compound & space group & system & theory & remark & result & measured \\
\hline
rock-salt NSc & - & La at the Sc position (LaSc), 1/16 substitution & DFT (r2SCAN) & - & calculated width of the largest electronic gap close to EF 0.343 eV; calculated energy gap between occupied and unoccupied states 0.343 eV & undoped NSc (Fm-3m): band gap = 0.9 eV \\
KTaO3 & Pm-3m & - & hybrid DFT (HSE06) & - & calculated width of the largest electronic gap close to EF 3.586 eV; calculated energy gap between occupied and unoccupied states 3.586 eV & band gap = 3.55 eV (295 K, spectroscopic ellipsometry) \\
wolframite-type ScNbO4 & P2/c & In substituting for Nb, 1 in 4 & evGW0@r²SCAN & - & calculated width of the largest electronic gap close to EF 3.510 eV; calculated energy gap between occupied and unoccupied states 1.183 eV & undoped ScNbO4 (monoclinic wolframite-type, P2/c): band gap = 4.8 eV (powder, UV-vis diffuse reflectance) \\
rhombohedral GeIn2O6Zn & R3, no. 146 & - & r²SCANh & - & calculated width of the largest electronic gap close to EF 3.026 eV; calculated energy gap between occupied and unoccupied states 3.026 eV & - \\
CuCNS & P63mc & Se substituting for N, 1 in 8 & hybrid DFT (HSE06) & - & calculated width of the largest electronic gap close to EF 1.731 eV; calculated energy gap between occupied and unoccupied states 0.000 eV; net spin magnetisation per cell 1 Bohr magnetons; maximum spin magnetic moment on a single atom 0.360 Bohr magnetons & undoped CuCNS (P63mc): band gap = 3.6 eV \\
orthorhombic InN3Sc2 & Pmmm, no. 47 & neutral Sc on the In site (ScIn), 48 atoms/cell & evGW0@PBEsol & - & calculated width of the largest electronic gap close to EF 1.703 eV; calculated energy gap between occupied and unoccupied states 1.703 eV & - \\
monoclinic CrNa2O4Sc & P2/m, no. 10 & Co at the Cr position (CoCr), 1/4 substitution & hybrid DFT (HSE06) & doubtful: the run may have ended in a false, metastable or unconverged electronic or spin state & calculated width of the largest electronic gap close to EF 2.957 eV; calculated energy gap between occupied and unoccupied states 2.957 eV; net spin magnetisation per cell 9 Bohr magnetons; maximum spin magnetic moment on a single atom 2.880 Bohr magnetons & - \\
rhombohedral S6SeZn7 & R3m, no. 160 & neutral vacancy on the S sublattice (VS) (site 6 of 6), 42 atoms/cell & DD-RSH-CAM & - & calculated width of the largest electronic gap close to EF 3.010 eV; calculated energy gap between occupied and unoccupied states 3.010 eV & - \\
monoclinic Ag2S2SeTe & Cc, no. 9 & Bi at the Te position (BiTe), 1/8 substitution & HLE17 & - & calculated width of the largest electronic gap close to EF 1.581 eV; calculated energy gap between occupied and unoccupied states 0.000 eV & - \\
monoclinic Ca5MgS6 & C2/m, no. 12 & neutral vacancy on the Ca sublattice (VCa) (site 1 of 3), 36 atoms/cell & hybrid DFT (HSE06) & doubtful: the moment doesn't fit the electron count, so bands are partly filled on this k-mesh & calculated width of the largest electronic gap close to EF 3.408 eV; calculated energy gap between occupied and unoccupied states 0.000 eV; net spin magnetisation per cell 1 Bohr magnetons; maximum spin magnetic moment on a single atom 0.154 Bohr magnetons & - \\
beta-O2Se & - & Cu at the Se position (CuSe) (site 1 of 2), 1/16 substitution & r²SCAN+D3(BJ)-ATM & doubtful: the cell's symmetry or starting geometry may have kept it from a lower structure & calculated width of the largest electronic gap close to EF 1.803 eV; calculated energy gap between occupied and unoccupied states 0.780 eV & - \\
tetragonal S2SeTe2Zn5 & I-4m2, no. 119 & - & DD-PBE0 & - & calculated width of the largest electronic gap close to EF 1.840 eV; calculated energy gap between occupied and unoccupied states 1.840 eV & - \\
PdSnSe3 & C2/m & Ga substituting for Pd, 1 in 6 & hybrid DFT (HSE06) & doubtful & calculated width of the largest electronic gap close to EF 0.487 eV & - \\
zinc-blende SeZn & - & C at the Zn position (CZn), 1/16 substitution & HISS & - & calculated width of the largest electronic gap close to EF 2.089 eV; calculated energy gap between occupied and unoccupied states 2.089 eV & SeZn (F-43m): band gap = 2.7 eV (p-type) \\
LiNbO3-type O3SnZn & - & Cu at the Sn position (CuSn), 1/8 substitution & LDA+U & doubtful: the moment doesn't fit the electron count, so bands are partly filled on this k-mesh & calculated width of the largest electronic gap close to EF 0.740 eV; calculated energy gap between occupied and unoccupied states 0.000 eV & undoped O3SnZn (R3c): band gap = 3.4 eV \\
monoclinic CaP4 & P21/c, no. 14 & - & DFT (PBEsol) & - & calculated width of the largest electronic gap close to EF 0.247 eV; calculated energy gap between occupied and unoccupied states 0.247 eV & - \\
trigonal CsK2O8P2Sc & P-3m1, no. 164 & Na at the K position (NaK), 1/4 substitution & DD-r²SCANH & - & calculated width of the largest electronic gap close to EF 8.436 eV; calculated energy gap between occupied and unoccupied states 8.436 eV & - \\
RaSrBr4 & R-3m & Bi substituting for Sr, 1 in 4 & TASK & - & calculated width of the largest electronic gap close to EF 2.700 eV; calculated energy gap between occupied and unoccupied states 0.000 eV & - \\
triclinic CaGe2O5 & - & Ta at the Ca position (TaCa), 1/4 substitution & hybrid DFT (HSE06) & - & calculated width of the largest electronic gap close to EF 2.163 eV; calculated energy gap between occupied and unoccupied states 1.026 eV; net spin magnetisation per cell 1 Bohr magnetons; maximum spin magnetic moment on a single atom 0.137 Bohr magnetons & - \\
Cu2ZnSnS4 & I-4 & Si substituting for Sn, 1 in 5 & hybrid DFT (HSE06) & - & calculated width of the largest electronic gap close to EF 1.624 eV; calculated energy gap between occupied and unoccupied states 1.624 eV & - \\
monoclinic Mg2N4TiZr & P2/m, no. 10 & P at the N position (PN) (next to 3 Mg, 1 Ti and 2 Zr), 1/16 substitution & DFT (PBEsol) & - & calculated width of the largest electronic gap close to EF 0.506 eV; calculated energy gap between occupied and unoccupied states 0.506 eV & - \\
Ga4Al3Sb7 & R3 & neutral Al vacancy, 28-atom cell & r²SCAN+D4 & - & calculated width of the largest electronic gap close to EF 0.834 eV; calculated energy gap between occupied and unoccupied states 0.000 eV & - \\
trirutile NiO6Ta2 & - & As at the Ni position (AsNi), 1/4 substitution & DFT (r2SCAN) & - & calculated width of the largest electronic gap close to EF 1.926 eV; calculated energy gap between occupied and unoccupied states 0.000 eV & - \\
B-Ta2O5 & C2/c & Sb substituting for Ta, 1 in 8 & DFT-LDA & - & calculated width of the largest electronic gap close to EF 2.885 eV; calculated energy gap between occupied and unoccupied states 2.885 eV & Ta2O5 (phase not stated): band gap = 4.0 eV (n-type) \\
orthorhombic AgCKO3 & Ibca, no. 73 & - & DD-r²SCANH & - & calculated width of the largest electronic gap close to EF 5.482 eV; calculated energy gap between occupied and unoccupied states 5.482 eV & - \\
trigonal InN2Sc & P3m1, no. 156 & - & hybrid DFT (HSE06) & - & calculated width of the largest electronic gap close to EF 1.791 eV; calculated energy gap between occupied and unoccupied states 1.791 eV & - \\
trigonal Al6As3P2Sb & P3m1, no. 156 & - & PBEsol+D3(BJ) & - & calculated width of the largest electronic gap close to EF 0.415 eV; calculated energy gap between occupied and unoccupied states 0.415 eV & - \\
rhombohedral Ba2PdSe & R-3m, no. 166 & - & DFT (r2SCAN) & - & calculated width of the largest electronic gap close to EF 1.095 eV; calculated energy gap between occupied and unoccupied states 1.095 eV & - \\
zircon LuO4V & - & Ag at the vanadium position (Ag_V), with 16.7% silver & r²SCAN+SOC & - & calculated width of the largest electronic gap close to EF 1.957 eV; calculated energy gap between occupied and unoccupied states 0.566 eV & undoped LuO4V (I41/amd): band gap = 3.8 eV (single crystal) \\
CaB4O7 & Pmn21 & Ga substituting for B (site 2 of 2), 1 in 16 & TPSSh & - & calculated width of the largest electronic gap close to EF 7.336 eV; calculated energy gap between occupied and unoccupied states 7.336 eV & - \\
monoclinic In2O7Ti2 & C2/m, no. 12 & - & vdW-DF & - & calculated width of the largest electronic gap close to EF 3.314 eV; calculated energy gap between occupied and unoccupied states 3.314 eV & - \\
monoclinic F8Ge2Sn & C2/m, no. 12 & H at the F position (HF) (site 3 of 3), 1/24 substitution & r²SCAN+rVV10 & - & calculated width of the largest electronic gap close to EF 4.080 eV; calculated energy gap between occupied and unoccupied states 4.080 eV & - \\